{"compound": "NbSO", "space_group": "#6", "method": "DFT (LDA)", "electronic density of states near the Fermi level (within about 0.4 eV) [states/eV per atom]": 0.455}
{"compound": "AlB2-type TiB2", "method": "DFT (LDA)", "electronic density of states near the Fermi level (within about 0.4 eV) [states/eV per atom]": 0.144}
{"compound": "rock-salt CrN", "method": "BEEF-vdW", "electronic density of states near the Fermi level (within about 0.4 eV) [states/eV per atom]": 0.790, "spin polarization P close to the Fermi level [%]": 70.59, "ω_max(Γ) of the simulation cell [1/cm]": 452.9, "largest local magnetic moment (spin contribution) [μ_B]": 2.645, "experiment": "ordered moment 2.4 μB (for Cr, in the orthorhombic phase below the Néel point, by neutron diffraction)"}
{"compound": "Ge2SSe3", "space_group": "#2", "system": "on the lattice of Hf2SSe3", "method": "rVV10", "electronic density of states near the Fermi level (within about 0.4 eV) [states/eV per atom]": 0.612}
{"compound": "MgZn3Zr4Rh4", "space_group": "#107", "system": "-2.4% uniaxial strain along [001]", "method": "hybrid DFT (HSE06)", "electronic density of states near the Fermi level (within about 0.4 eV) [states/eV per atom]": 0.443, "energy relative to the unstrained structure [meV per atom]": 3.922, "σ_uniaxial (tensile > 0) [GPa]": -3.370}
{"compound": "Zr8LiPdAg2", "space_group": "#139", "system": "+4.5% shear strain between [100] and [001]", "method": "hybrid DFT (HSE06)", "electronic density of states near the Fermi level (within about 0.4 eV) [states/eV per atom]": 0.477, "energy relative to the unstrained structure [meV per atom]": 7.533, "shear stress [GPa]": 2.640}
{"compound": "Nb4MoSi", "space_group": "#65", "method": "DFT (r2SCAN)", "electronic density of states near the Fermi level (within about 0.4 eV) [states/eV per atom]": 0.705, "ω_max(Γ) of the simulation cell [1/cm]": 318.1, "ΔH_mix relative to Nb5Si (Cmmm) and Mo5Si (Cmmm) [meV per atom]": -9.982}
{"compound": "SrNbP2O8", "space_group": "#12", "method": "HISS", "remark": "doubtful: a missing or small moment may come from starting with too little spin, or none", "electronic density of states near the Fermi level (within about 0.4 eV) [states/eV per atom]": 0.184}